Computed values

Q: What does DFT-PBEsol give for AuRbH2I4 (space group I222)?
A: The incompressibility is 11 GPa.

Q: What does vdW-DF-cx give for Bi6In3CaSr2 (space group C2/m)?
A: The volume per atom is 30.4 Å³/atom.

Q: What does hybrid DFT (HSE06) give for Ti4ZnInN2 (space group P-6m2) (-3% uniaxial strain along [1-100], other dimensions held)?
A: The computed band gap is 0.00 eV.

Q: What does hybrid DFT (HSE06) give for MgCd2BeSSe3 (space group Pm)?
A: The mean distance between the beryllium site and the 4 closest atoms is 2.316 angstrom.

Q: What does DFT-PBEsol give for hafnium(IV) silicate (space group P-42_1m) (remark: without LO-TO splitting)?
A: The highest Γ-point phonon frequency is 866 cm-1.
In the lab, HfSiO4 (I41/amd) shows a highest zone-centre phonon of 1022 cm⁻¹ (powder, Raman spectroscopy).

Q: What does r2SCAN+rVV10 give for Sn3Ge2S10 (space group P-3m1)?
A: The elastic stiffness c13 is 11.17 GPa, the elastic stiffness c33 is 28.90 GPa, the elastic stiffness c44 is 9.51 GPa and the Poisson's ratio (Hill) is 0.243.

Q: What does hybrid DFT (HSE06) give for Zn2Cd2CaTe5 (space group R3m)?
A: The heat of formation is -0.76 eV atom⁻¹.

Q: What does MS1 give for BaGeF4 (space group P4/mmm)?
A: The heat of formation is -2.81 eV atom⁻¹.

Q: What does vdW-DF-cx give for SnCdS2 (space group P4/mmm) (remark: without LO-TO splitting)?
A: The highest Γ-point phonon frequency is 199 cm-1.

Q: What does DFT (r2SCAN) give for MnRuCoAl (space group F-43m)?
A: The mean density of states in a window of roughly ±0.2 eV centred on EF is 0.953 states/eV per atom, the Fermi velocity averaged over the Fermi surface is 1.377 10⁵ m/s, the spin polarization around the Fermi energy is 85.03 %, the G_Hill is 92.38 GPa, the isotropic Young's modulus in the Voigt–Reuss–Hill (VRH) scheme is 240.4 GPa and the elastic stiffness c11 is 257.9 GPa.

Q: What does hybrid DFT (HSE06) give for Fe2CuAgO4 (space group P-6m2) (remark: doubtful: the run may have ended in a false, metastable or unconverged electronic or spin state)?
A: The heat of formation is -0.98 eV atom⁻¹.

Q: What does DFT (r2SCAN) give for CdAg2GeSe3Te (space group Cm)?
A: The heat of formation is -0.32 eV atom⁻¹.

Task: estimate the hybrid DFT (HSE06) result for BiTl2Ag3O6 (space group C2/m) (+1.6% biaxial strain in the (100) plane).
Answer: d_max from Tl to its first coordination shell 2.308 angstrom and relative change in the (100) interplanar spacing -2.118 %

Q: What does PBEsol+DMFT give for SnTi2Se6 (space group R-3)?
A: The largest local d moment surviving at long times in the paramagnet is 0.052 μ_B, the maximum short-time (τ = 0) d-shell moment is 1.445 μ_B and the quasiparticle mass enhancement 1/Z is 1.054.

Q: What does hybrid DFT (HSE06) give for AlPt2MgSr (space group I-4m2) (on the lattice of CaMgPt2Al) (remark: without LO-TO splitting)?
A: The highest Γ-point phonon frequency is 340 cm-1.

Task: estimate the r2SCAN+rVV10 result for Ga4NP2Sb (space group P3m1).
Answer: computed band gap 0.00 eV

Q: What does DFT (LDA) give for cubic cesium hexabromohafnate (started as I4/m)?
A: The ε∞ (isotropic average) is 3.405, the directionally averaged long-wavelength refractive index is 1.845 and the birefringence (ne − no) is 0.000.

Task: estimate the HISS result for Ga3Ir3TiHf2Mg3 (space group Imm2) (+3.6% biaxial strain in the (001) plane, other dimensions held).
Answer: computed minimum direct energy gap 1.523 eV

Task: estimate the hybrid DFT (HSE06) result for HfZnN2 (space group P3m1).
Answer: computed band gap 3.02 eV

Task: estimate the PBEsol+DMFT result for Zn5Ni (space group R32).
Answer: largest local d moment surviving at long times in the paramagnet 0.034 μ_B, maximum short-time (τ = 0) d-shell moment 0.870 μ_B and quasiparticle mass enhancement 1/Z 1.096

Q: What does optB86b-vdW give for SnNb5 (space group P2/m)?
A: The mean density of states in a window of roughly ±0.4 eV centred on EF is 0.865 states/eV per atom.

Task: estimate the DFT-PBEsol result for WNbSiN (space group Pmm2).
Answer: volume per atom 13.0 Å³/atom

Task: estimate the DFT-PBEsol result for Cu2V2C (space group R-3m).
Answer: heat of formation -0.17 eV atom⁻¹

Q: What does DFT (r2SCAN) give for Cu2RaCl6 (space group Immm) (remark: doubtful: it relaxed to a cell whose proportions differ from the given one's by over 8%)?
A: The volume per atom is 25.3 Å³/atom.